Calculated properties

HSE06 gives Ca2Pb3As3O12Cl (P63/m) a volume of 16 Å³/atom. When it is measured, the volume is 15.23 Å³/atom (diffraction).